Computed values

When ilmenite FeTiO3 (lattice parameters and atomic positions from r2SCAN+U) is calculated with HISS, the theoretical band gap is 3.63 eV.

Experimentally, Mg2Si (Fm-3m) has a volume of 21.34 Å³/atom (diffraction). We ran HSE06+D3 on Mg2Si (space group Fm-3m) and found that its volume is 20.2 Å³ per atom.

When BaAg2SnS4 (space group I222) is calculated with r²SCAN, the cohesive energy is 3.77 eV per atom.

Experiment gives ZrC (Fm-3m) a bulk modulus of 220 GPa (single crystal, 298 K). We ran revTPSS on rock-salt ZrC (space group Fm-3m) and found that its bulk modulus is 229 GPa.

When chalcopyrite ZnSiAs2 is calculated with r²SCAN+rVV10, the cohesive energy is 3.42 eV per atom.

In experiments on ZnTe (F-43m), the bulk modulus is 51 GPa (zincblende). We ran MS2 on ZnTe (space group F-43m) and found that its bulk modulus is 50 GPa.

Experimentally, Mo3Si (Pm-3n) has a formation enthalpy of -113 kJ/mol. We ran rVV10 on Cr3Si-type Mo3Si and found that its formation energy is -0.24 eV per atom.

In the lab, HfCo (Pm-3m) shows a = 3.164 Å (diffraction). We ran BLYP on B2 HfCo (space group Pm-3m) and found that its lattice constant a is 3.202 Å.

We ran r²SCAN on Mn3Ta2O8 (space group I41/a) and found that its cohesive energy is 6.28 eV per atom.

Experiment gives AgAsSe2 (rocksalt (B1), Fm-3m) a band gap of 0.9 eV. When AgAsSe2 (space group R-3m) is calculated with LAK, the theoretical least direct gap is 1.04 eV.

As measured, KCN (NaCl type, Fm-3m) has a bulk modulus of 14.3 GPa. When orthorhombic KCN (space group Pmmn) is calculated with BEEF-vdW, the bulk modulus is 16 GPa.

When BiCuOSe (space group P4/nmm) is calculated with rev-vdW-DF2, the formation energy is -0.71 eV per atom.